Simulation summary

We ran DFT-PBEsol on ordered AlAs0.25P0.75 (P3m1) (remark: without LO-TO splitting) and found that its highest phonon wavenumber at q = 0 (without LO–TO splitting) is 451 1/cm.
When SnY2Te4 (C2/m) is calculated with DFT-PBEsol (remark: without LO-TO splitting), the highest phonon wavenumber at q = 0 (without LO–TO splitting) is 178 1/cm.
We ran DFT-r2SCAN on Hg4CdMgTe6 (P3m1) (biaxially strained by +0.5% in the (0001) plane) (remark: without LO-TO splitting) and found that its highest phonon wavenumber at q = 0 (without LO–TO splitting) is 253 1/cm.
We ran DFT-r2SCAN on Al3BN2P2 (P-4m2) (P = 8 GPa) (remark: without LO-TO splitting) and found that its highest phonon wavenumber at q = 0 (without LO–TO splitting) is 763 1/cm.
When NbWC2 (R3m) is calculated with DFT-PBEsol (remark: without LO-TO splitting), the highest phonon wavenumber at q = 0 (without LO–TO splitting) is 727 1/cm.
When cubic LuH2 (under +3% shear between [001] and [110]) is calculated with DFT-HSE06 (remark: without LO-TO splitting), the highest phonon wavenumber at q = 0 (without LO–TO splitting) is 1230 1/cm. In experiments on unstrained LuH2 (Fm-3m), the highest zone-centre phonon is 1200 cm⁻¹ (powder, Raman spectroscopy).
We ran DFT-r2SCAN on ordered HgSe0.75S0.25 (Amm2) (uniaxial strain ε = -3% along [010]) (remark: without LO-TO splitting) and found that its highest phonon wavenumber at q = 0 (without LO–TO splitting) is 233 1/cm.
We ran GFN1-xTB (tight binding) on GaAlIn4N6 (Pm) (uniaxial strain ε = +1% along [100]) (remark: without LO-TO splitting) and found that its highest phonon wavenumber at q = 0 (without LO–TO splitting) is 481 1/cm.
We ran PET-OMat-S (machine-learned potential) on InAu2Sb (R-3m) (+0.8% uniaxial strain along [1-100]) (remark: doubtful: it relaxed to a cell whose proportions differ from the given one's by over 8%; without LO-TO splitting) and found that its highest phonon wavenumber at q = 0 (without LO–TO splitting) is 101 1/cm.
We ran DFT-PBEsol on Sr2Ge (Fm-3m) (remark: without LO-TO splitting) and found that its highest phonon wavenumber at q = 0 (without LO–TO splitting) is 119 1/cm.
When Tl2VF4 (I4/mmm) (biaxially strained by +1.6% in the (001) plane) is calculated with DFT-r2SCAN (remark: without LO-TO splitting), the highest phonon wavenumber at q = 0 (without LO–TO splitting) is 414 1/cm.
We ran HSE06+D3 on C2F4 (P21/c) (at 1 GPa) (remark: without LO-TO splitting) and found that its highest phonon wavenumber at q = 0 (without LO–TO splitting) is 1957 1/cm.
We ran DFT-r2SCAN on Ca2PtH4 (I4/mmm) (remark: without LO-TO splitting) and found that its highest phonon wavenumber at q = 0 (without LO–TO splitting) is 2088 1/cm.
When Ga4AlP3As2 (R3m) (+3% biaxial strain in the (10-10) plane) is calculated with DFT-r2SCAN (remark: without LO-TO splitting), the highest phonon wavenumber at q = 0 (without LO–TO splitting) is 412 1/cm.
We ran DFT-r2SCAN on La2Ca3 (R-3m) (P = 6 GPa) (remark: without LO-TO splitting) and found that its highest phonon wavenumber at q = 0 (without LO–TO splitting) is 198 1/cm.
When Al2In2NP3 (Pmm2) (uniaxial strain ε = +3% along [010]) is calculated with DFT-r2SCAN (remark: without LO-TO splitting), the highest phonon wavenumber at q = 0 (without LO–TO splitting) is 632 1/cm.
When NiZr2Hf (P4/mmm) (keeping the HfZr2Pd lattice) is calculated with DFT-r2SCAN (remark: without LO-TO splitting), the highest phonon wavenumber at q = 0 (without LO–TO splitting) is 171 1/cm.
We ran DFT-PBEsol on Ru2VZr (Fm-3m) (remark: without LO-TO splitting) and found that its highest phonon wavenumber at q = 0 (without LO–TO splitting) is 220 1/cm.
When NaO2Cl (Cmcm) is calculated with r2SCAN+D4 (remark: without LO-TO splitting), the highest phonon wavenumber at q = 0 (without LO–TO splitting) is 827 1/cm.
When ZnIrTaMg (F-43m) is calculated with SevenNet-0 (machine-learned potential) (remark: without LO-TO splitting), the highest phonon wavenumber at q = 0 (without LO–TO splitting) is 249 1/cm.
When ordered Ge0.75Si0.25 (Pmma) (biaxially strained by -3% in the (010) plane) is calculated with PET-MAD-S 1.6 (machine-learned potential) (remark: without LO-TO splitting), the highest phonon wavenumber at q = 0 (without LO–TO splitting) is 422 1/cm.
We ran GFN1-xTB (tight binding) on AlGa2As3 (P3m1) (biaxially strained by +3.6% in the (0001) plane) (remark: without LO-TO splitting) and found that its highest phonon wavenumber at q = 0 (without LO–TO splitting) is 331 1/cm.
We ran DFT-PBEsol on CuSr2O2Cl (R-3m) (remark: without LO-TO splitting) and found that its highest phonon wavenumber at q = 0 (without LO–TO splitting) is 649 1/cm.
When ordered Hg0.2Zn0.8S0.8Te0.2 (R3m) is calculated with DFT-PBEsol (remark: without LO-TO splitting), the highest phonon wavenumber at q = 0 (without LO–TO splitting) is 332 1/cm.